SevenNet-0 (machine-learned potential) predicts that CsBe4As3 [P4/mmm, tetragonal] has a Voigt–Reuss–Hill shear modulus of 19.21 GPa, a Young's modulus E in the Hill approximation of 49.87 GPa, an elastic constant C11 of 84.24 GPa, an elastic constant C12 of 27.37 GPa, an elastic constant C13 of 28.20 GPa and an elastic constant C33 of 47.71 GPa.
GGA-PBEsol predicts that Ti2Cu3 [I4/mmm, tetragonal] (+0.5% biaxial strain parallel to (001)) has a net magnetization of 0.1 μB per atom.
WC predicts that CaPbSn2O6 [Fm-3m, cubic] has a computed minimum vertical band gap of 1.538 eV.
DD-RSH-CAM gives Rb2InGaAs2O [Cm, monoclinic] (at a pressure of 3 GPa) a computed band gap of 2.1 eV.
r2SCAN+rVV10 predicts that Mn4P3 [C2/m, monoclinic] (at a pressure of 12 GPa) has a computed band gap of 0.0 eV.
N12 gives AgCuHgGeTe4 [P1, triclinic] (remark: doubtful: it includes the strain energy of another functional's geometry) a formation energy of -0.1 eV atom⁻¹.
HSE predicts that WMo5N3 [P3m1, trigonal] has a V/N of 12 Å³/atom.
evGW0@r2SCAN gives ordered Cs0.5Li0.5O [C2/c, monoclinic] (remark: doubtful: the step to a band edge, which was taken from another method's bands, may not hold here) a computed band gap of 5.1 eV.
GGA-PBEsol predicts that Fe5Ga4Si [P4/mmm, tetragonal] (cell parameters taken from Fe5Al4Si) has a mean distance to the closest neighbouring atom of 2.430 angstrom and a mean first-shell distance at the Ga site of 2.557 angstrom.
PBEsol+DMFT gives Ti5C2N3 [Immm, orthorhombic] (+1.5% biaxial strain parallel to (001)) a computed band gap of 0.0 eV.
PBEsol+D3(BJ) predicts that C7H7NO2Se4 [P2_1/c, monoclinic] (cell parameters taken from C7H7NO2S4) has a computed minimum vertical band gap of 1.245 eV.
r²SCAN predicts that an ultrathin sheet of ScSb3Se4Te2 (uniaxially strained in-plane by +1%, normal to a shortest lattice vector) (remark: doubtful) has an electron affinity of 4.8 eV.
GGA-PBEsol gives MnFe4Co2Pt [I4/mmm, tetragonal] a crystallographic density D_x of 10.34 g/cm^3, a mean distance to the closest neighbouring atom of 2.489 angstrom, a unit-cell parameter a of 5.753 angstrom, a unit-cell edge length c of 5.736 angstrom and a mean distance d_avg of the 8 nearest atoms from the Pt site of 2.489 angstrom.
PET-MAD-S 1.6 (machine-learned potential) predicts that ordered FrNa0.5Li0.5Te [P-4m2, tetragonal] has an elastic constant C44 of 4.47 GPa, a VRH Poisson's ratio of 0.318, a longitudinal sound speed in the polycrystalline material of 2.041 km s⁻¹, a shear sound speed (polycrystalline) of 1.055 km s⁻¹ and a Θ_D (elastic) of 103.6 K.
HSE06+D3 predicts that carbonyl sulfide (COS) [R3m, rhombohedral] (at a pressure of 2 GPa) (remark: without LO-TO splitting) has a maximum zone-center phonon frequency (no LO-TO splitting) of 2096 cm⁻¹. In the lab, COS (R3m) shows a highest zone-centre phonon of 2004 cm⁻¹ (film, 65 K, infrared transmission at normal incidence).
GGA-PBEsol gives CuCaAlSe3 [Cm, monoclinic] (remark: doubtful) a m_h* (harmonic average over directions) of 0.741 m_0.
HSE predicts that Pt5Li [P4/mmm, tetragonal] has a formation energy of -0.2 eV atom⁻¹.
LDA gives Cr3Pd [Pm-3n, cubic] a V/N of 12 Å³/atom.
PBEsol+D3(BJ) gives BaBiAsO6 [P312] a formation energy of -1.6 eV atom⁻¹.
PBEsol+D3(BJ) predicts that Cu2SO3 [P21/c] has a computed minimum vertical band gap of 1.756 eV.
GGA-PBEsol gives PtFePdNi [P2/m, monoclinic] a mean distance d_avg of the 12 nearest atoms from the Pt site of 2.650 angstrom.
LAK predicts that PtBiS [P2_13, cubic] has a V/N of 23 Å³/atom.
PBEsol+DMFT predicts that Pb2MnNSb [P4/mmm, tetragonal] (remark: not the ground state) has a computed band gap of 0.0 eV.
EAM (force field) predicts that Co3Pt2PdNi6 [Pmm2, orthorhombic] (remark: without LO-TO splitting) has a maximum zone-center phonon frequency (no LO-TO splitting) of 293 cm⁻¹.
r²SCAN predicts that Cr2W5 [C2/m, monoclinic] (+2.4% biaxial strain parallel to (010)) has a DOS within ~0.2 eV of E_F of 0.489 states/eV per atom, a strain-induced change in total energy of 29.44 meV atom⁻¹ and a mean in-plane stress (negative in compression) of 12.95 GPa.
LDA gives RbAgSiCl6 [P312, trigonal] a computed band gap of 2.4 eV.
LDA predicts that Ir2PbB2 [I4/mmm] (remark: doubtful: it includes the strain energy of another functional's geometry) has a formation energy of 0.1 eV atom⁻¹.
r²SCAN gives CdZn4Se4Te [R3m] (+2% biaxial strain in the (0001) plane) a V/N of 26 Å³/atom.
HSE predicts that CuAlSSe [I212121] (+2% biaxial strain in the (010) plane) has a computed minimum vertical band gap of 2.609 eV.
r²SCAN predicts that fergusonite LuNbO4 [C2/c] has a formation energy of -3.5 eV atom⁻¹.
r²SCAN predicts that InAl6P2As5 [Imm2, orthorhombic] (cell parameters taken from GaAl6P2As5) has a m_h* (harmonic average over directions) of 0.338 m_0.
GGA-PBEsol gives MgZnO2 [P3m1] a formation energy of -2.1 eV atom⁻¹.